Simulation summary

Q: What does DD-RSH-CAM give for the selenium self-interstitial in AgIn5Se8 [P-42m, #111] (remark: further charges may be stable)?
A: The transition level above valence band (+2/0) is 0.58 eV and the transition level below conduction band (+2/0) is 0.93 eV.

Q: What does r2SCAN+U give for a (110) slab of SrCoF5 [C2/c, #15] (outermost layer F, subsurface F and F, from the bulk band edges)?
A: The ionization potential is 10.4 eV.

Q: What does r2SCAN+rVV10 give for Ba2PdIn [R3m, #160]?
A: The formation energy is -0.5 eV per atom.

Task: estimate the HSE06 hybrid DFT result for the (101) surface of chalcopyrite MgSiAs2 [I-42d] (ending in half a plane of As over Mg, from the bulk band edges).
Answer: electron affinity 3.2 eV

Task: estimate the r2SCAN+rVV10 result for the (010) surface of Rb2TeSe2 [Cmc21] (ending in Rb over Rb and 2 Se, from the bulk band edges).
Answer: ionization potential 3.2 eV

Task: estimate the r2SCAN with HSE06 band edges result for Ba on Ca's site in Ba2CaC6O6N6 [R-3].
Answer: transition level above valence band (+1/0) 0.92 eV and transition level below conduction band (+1/0) 5.11 eV

Q: What does r2SCAN meta-GGA give for a (11-23) slab of huntite-type holmium aluminum borate (outermost layer half a plane of O, subsurface Al (out of Al2BO), B, 2 O (out of 3 O), half a plane of O, O, half a plane of B, Al, 2 O, 2 O, Al2B (out of Al2BO) and B, from the bulk band edges) (remark: 4f levels left out)?
A: The electron affinity is 1.5 eV.

Q: What does r2SCAN meta-GGA give for AgPdZr2F11 [C2/m]?
A: The volume is 16 Å³ per atom.
Measurements on AgPdZr2F11 (C2/m) find a volume of 15.31 Å³/atom (diffraction).